Simulation summary

With DFT (r2SCAN), we obtain for monoclinic CaPtAs2O8 in C2/m, No. 12 ((001) in-plane biaxial strain of -1%) a cell length a of 7.926 Å, a b of 5.405 Å, a c lattice constant of 7.194 Å, a density of 5.531 g/cm3, an average nearest-neighbor distance of 1.768 Å and a longest O bond length in the first coordination shell of 1.728 Å. Calculations on YScIn2N4 in R-3m with DFT (PBEsol) yield a heat of formation of -0.90 eV/atom. Calculations on CsKLi2ZrTe4 in P2 with DFT (r2SCAN) yield a heat of formation of -1.23 eV/atom. With hybrid DFT (HSE06), we obtain for copper (biaxially strained by +1.5% in the (110) plane, cell otherwise fixed) a calculated Eg of 0.00 eV. Experimentally, unstrained Cu (Fm-3m) has a band gap of 0 eV (a metal, no gap). With rVV10, we obtain for rhombohedral Ta2PtAl3 in R-3m, No. 166 a DOS near EF (about ±0.2 eV) of 0.449 states/eV per atom. Calculations on tetragonal ZrTiZn in P4/mmm, No. 123 with hybrid DFT (HSE06) yield a volume per atom of 18.4 Å³ per atom. Calculations on trigonal ordered MgS0.25Se0.25Te0.5 in P3m1, No. 156 with DFT (PBEsol) yield a hole eff. mass (directional harmonic avg.) of 0.505 m₀, an arithmetic mean of the Voigt and Reuss shear moduli of 12.44 GPa, an E_Hill of 33.97 GPa, an elastic constant C11 of 60.75 GPa and an elastic constant C12 of 34.61 GPa. Calculations on tetragonal MgCd2S3 in I-4m2, No. 119 (+1.5% uniaxial strain parallel to [001]) with DFT (PBEsol) yield a strain-induced change in total energy of 0.410 meV atom⁻¹ and a uniaxial stress σ (positive in tension) of 0.418 GPa. Calculations on Ta3Pt2 in Fmmm with hybrid DFT (HSE06) yield a volume per atom of 16.9 Å³ per atom. Calculations on cubic rubidium calcium chloride in Pm-3m, No. 221 with DFT (r2SCAN) yield a volume per atom of 31.0 Å³ per atom. With HSE12s+SOC, we obtain for tetragonal CaHf2Pt3 in P4/mmm, No. 123 a DOS near EF (about ±0.2 eV) of 0.478 states/eV per atom. Calculations on rhombohedral InYO2 in R-3m, No. 166 with optB86b-vdW yield a volume per atom of 16.8 Å³ per atom. With DFT-LDA, we obtain for monoclinic ordered Mg0.5Cd0.5Te0.5S0.5 in Cm, No. 8 a volume per atom of 27.8 Å³ per atom. With hybrid DFT (HSE06), we obtain for tetragonal Cs2PbCl2At2 in I4/mmm, No. 139 (P = 1.5 GPa) a calculated lowest direct bandgap of 2.928 eV. With DFT (r2SCAN), we obtain for monoclinic CuPtAg4 in C2/m, No. 12 a heat of formation of 0.03 eV/atom. With r²SCAN+D3(BJ), we obtain for monoclinic NbSn2PtSe8 in P2/m, No. 10 a minimum optical phonon frequency ω_min at the Γ point (imaginary modes negative) of -62.30 cm⁻¹. Calculations on cubic MgZrIrCo in F-43m, No. 216 ((110) in-plane biaxial strain of +1.5%) with hybrid DFT (HSE06) yield a DOS near EF (about ±0.2 eV) of 0.096 states/eV per atom, a strain-induced change in total energy of 7.117 meV atom⁻¹ and a mean in-plane stress σ∥ (positive = tensile) of 4.838 GPa. With hybrid DFT (HSE06), we obtain for tetragonal BaCoNiSb2 in I-4m2, No. 119 (remark: doubtful: it relaxed to a cell whose proportions differ from the given one's by over 8%) a minimum optical phonon frequency ω_min at the Γ point (imaginary modes negative) of 51.36 cm⁻¹. With DFT (r2SCAN), we obtain for RbKSb2F8 in C2 a density of 3.829 g/cm3, an average nearest-neighbor distance of 2.131 Å, a cell length a of 12.97 Å, a β (conventional cell) of 107.8 ° and an average Sb-site bond length (4 nearest neighbors) of 2.016 Å. Calculations on tetragonal cadmium silicon phosphide in I-42d, No. 122 (+2.4% uniaxial strain parallel to [110]) with DFT-LDA yield a strain-induced change in total energy of 3.850 meV atom⁻¹ and a uniaxial stress σ (positive in tension) of 2.491 GPa. With CHGNet 0.3.0 (machine-learned potential), we obtain for monoclinic tungsten diarsenide in C2/m, No. 12 (biaxially strained by +1% in the (001) plane, cell otherwise fixed) (remark: without LO-TO splitting) a highest Γ-point phonon frequency of 198 cm⁻¹. With DFT-LDA, we obtain for tetragonal Rb2CdF2I2 in I4/mmm, No. 139 (biaxially strained by -1.5% in the (001) plane, cell otherwise fixed) a calculated lowest direct bandgap of 2.204 eV. With DFT (PBEsol), we obtain for tetragonal LiTaN2 in I-42d, No. 122 (remark: doubtful) a hole eff. mass (directional harmonic avg.) of 1.564 m₀. Calculations on LaMn2Sb2 in P-3m1 with DFT (r2SCAN) (remark: without LO-TO splitting) yield a highest Γ-point phonon frequency of 191 cm⁻¹. Calculations on La2YAlN in P4/mmm with vdW-DF-cx (remark: doubtful: the cell and its end members may not have kept one structure) yield an E_mix (ref. La3AlN and Y3AlN, both Pm-3m) of 34.62 meV atom⁻¹. Calculations on tetragonal In2SnS in I-42d, No. 122 (+0.75% uniaxial strain parallel to [110]) with DFT (r2SCAN) yield a cell length a of 6.257 Å, a c lattice constant of 12.73 Å, a density of 5.068 g/cm3, an average nearest-neighbor distance of 2.695 Å, a shortest S–X distance (X in the first shell) of 2.666 Å and a longest S bond length in the first coordination shell of 2.670 Å. With r²SCAN50, we obtain for SiP in P-3m1 (+0.5% biaxial strain in the (0001) plane) a calculated lowest direct bandgap of 4.846 eV. Experimentally, unstrained SiP (Cmc21) has a band gap of 1.71 eV. With DFT (PBEsol), we obtain for BaTiV2O8 in P-3m1 (remark: without LO-TO splitting) a highest Γ-point phonon frequency of 975 cm⁻¹. Calculations on Ruddlesden-Popper Ba2SnO4 in I4/mmm (+1.6% biaxial strain in the (001) plane, other dimensions held) with r²SCAN+rVV10 yield a calculated Eg of 3.20 eV. With DFT (r2SCAN), we obtain for tetragonal Pb7SnS8 in P4/mmm, No. 123 a cell length a of 5.961 Å, a c lattice constant of 11.92 Å, a density of 7.155 g/cm3 and an average nearest-neighbor distance of 2.965 Å. With SG4, we obtain for cubic CaSn3Te4 in Pm-3m, No. 221 a θD from the mean sound velocity of 215.9 K. Calculations on rhombohedral Cs2K2ZnSb2 in R-3m, No. 166 with hybrid DFT (HSE06) yield a minimum optical phonon frequency ω_min at the Γ point (imaginary modes negative) of 24.83 cm⁻¹.